First-principles data

We ran AM05 on cubic LuF3 [Pm-3m, No. 221] and found that its computed widest gap near the Fermi level is 6.339 eV and its computed gap between filled and empty levels is 6.339 eV. When orthorhombic Al4GeSiO10 [Amm2, No. 38] is calculated with GW (G0W0@r2SCAN), the computed widest gap near the Fermi level is 7.677 eV and the computed gap between filled and empty levels is 7.677 eV. When a gadolinium-for-hafnium substitution in cotunnite HfO2 (1/8 substitution) is calculated with DFT-HSE06, the computed widest gap near the Fermi level is 4.658 eV and the computed gap between filled and empty levels is 0.000 eV. Measurements on undoped HfO2 (amorphous) find a band gap of 5.7 eV (electron energy loss spectroscopy). When S substituting for O (next to 2 Te) in CaTeO4 [Pbcn] (1 in 32) is calculated with DFT-PBEsol (remark: doubtful: the cell isn't fully relaxed), the computed widest gap near the Fermi level is 2.103 eV and the computed gap between filled and empty levels is 2.103 eV. When orthorhombic Cd2HgZnTe4 [Amm2, No. 38] is calculated with GW (G0W0@r2SCAN), the computed widest gap near the Fermi level is 0.978 eV and the computed gap between filled and empty levels is 0.978 eV. We ran DFT-PBEsol on a rhodium-for-silicon substitution in zircon-type ZrSiO4 (25% Rh doping) (remark: doubtful) and found that its computed widest gap near the Fermi level is 0.790 eV. Experiment gives undoped ZrSiO4 (I41/amd) a band gap of 7.1 eV (estimate from synchrotron-excited luminescence spectra). When Ga substituting for Nb in fergusonite LaNbO4 [C2/c] (1 in 4) is calculated with DFT-PBEsol, the computed widest gap near the Fermi level is 3.580 eV and the computed gap between filled and empty levels is 0.000 eV. As measured, undoped LaNbO4 (monoclinic fergusonite, C2/c) has a band gap of 4.35 eV (powder, UV-vis diffuse reflectance). We ran DFT-HSE06 on a lead-for-hafnium substitution in 1T-HfSe2 [P-3m1, No. 164] (1/9 substitution) and found that its computed widest gap near the Fermi level is 0.823 eV and its computed gap between filled and empty levels is 0.051 eV. Experimentally, undoped HfSe2 (P-3m1) has a band gap of 1.13 eV. We ran DFT-HSE06 on a chlorine-for-oxygen substitution (6-fold site) in trigonal Ba3SrNb2O9 [P-3m1, No. 164] (1/18 substitution) and found that its computed widest gap near the Fermi level is 3.841 eV and its computed gap between filled and empty levels is 0.000 eV. When monoclinic InGa5Al2P8 [Pm, No. 6] is calculated with DFT-HSE06, the computed widest gap near the Fermi level is 2.157 eV and the computed gap between filled and empty levels is 2.157 eV. When cubic Li9NS3 [Pm-3m, No. 221] is calculated with HISS, the computed widest gap near the Fermi level is 4.020 eV and the computed gap between filled and empty levels is 4.020 eV. When a 2D form of ordered SnTe0.25S1.75 is calculated with HISS+SOC, the computed widest gap near the Fermi level is 1.582 eV and the computed gap between filled and empty levels is 1.582 eV.